Calculated properties

Calculations on Pt2NiCu3 (space group P-3m1) with DFT-r2SCAN yield a DOS within ~0.2 eV of E_F of 0.604 states/eV per atom, a spin polarization near the Fermi level of -44.38 % and a maximum local spin moment of 1.006 μB.
Calculations on zinc-blende BP (space group F-43m) (-1.5% [111] uniaxial strain, lateral dimensions fixed) with HSEsol yield a theoretical minimum direct energy gap of 4.180 eV. In the lab, BP (F-43m) shows a smallest direct gap of 4.25 eV (film, photo- and electroreflectance).
Calculations on CaCuP (space group P63/mmc) (+3% uniaxial deformation along [0001]) with DFT-r2SCAN (remark: without LO-TO splitting) yield a maximum zone-center phonon frequency (no LO-TO splitting) of 301 1/cm.
Calculations on GeO2 (space group I-4m2) (biaxially strained by +2% in the (100) plane) with LAK yield a theoretical minimum direct energy gap of 3.992 eV. In experiments on unstrained GeO2 (rutile, P42/mnm), the band gap is 4.68 eV.
With DFT-PBEsol, we obtain for CuCsClI (space group P4/mmm) a theoretical minimum direct energy gap of 0.370 eV.
With DFT (LDA), we obtain for ordered Si0.5Ge2.5N4 (space group Pm) a theoretical minimum direct energy gap of 3.138 eV.
With DFT (LDA), we obtain for Li8TiGeO8 (space group Amm2) (remark: doubtful: it includes the strain energy of another functional's geometry) a ΔH_f of -2.4 eV atom⁻¹.
Calculations on Ti4C3N (space group R-3m) (-2.25% biaxial strain in the (0001) plane, other dimensions held) with GFN1-xTB (tight binding) yield an energy relative to the unstrained structure of 19.18 meV per atom and an average in-plane stress (tensile positive) of -15.23 GPa.